Within LDA, TaRuNiCu intermetallic in Pmmm, No. 47 (under biaxial strain of -2.4% in the (001) plane) is found to have a volume of 12.4 Å³/atom. the barium silver silicide BaAg2Si2 in I4/mmm, No. 139 (under biaxial strain of -2% in the (110) plane) was studied in PBEsol, where its volume equals 20.4 Å³/atom. CdHg5S2Se4 in P1, No. 1 (under biaxial strain of -1% in the (001) plane) was studied in r2SCAN+D3(BJ), where its volume equals 27.5 Å³/atom. KF2 in I4/mmm was studied in PBEsol, where its volume equals 16.4 Å³/atom. the strontium manganese antimonide SrMn2Sb2 in P-3m1, No. 164 was studied in LDA (remark: not the ground state; doubtful), where its volume equals 23.0 Å³/atom. Within rMS-RPBEl, Ta2CrRu intermetallic in Fm-3m, No. 225 is found to have a volume of 15.1 Å³/atom. Within PET-MAD-S 1.6+D3(BJ) (machine-learned potential), La2SeF2Cl2 in R-3m, No. 166 (+2.4% strain applied along the [1-100] axis) is found to have a volume of 22.4 Å³/atom. Within rVV10, Bi2Te3 in C2/m is found to have a volume of 36.2 Å³/atom. As measured, Bi2Te3 (R-3m) has a volume of 33.87 Å³/atom (diffraction).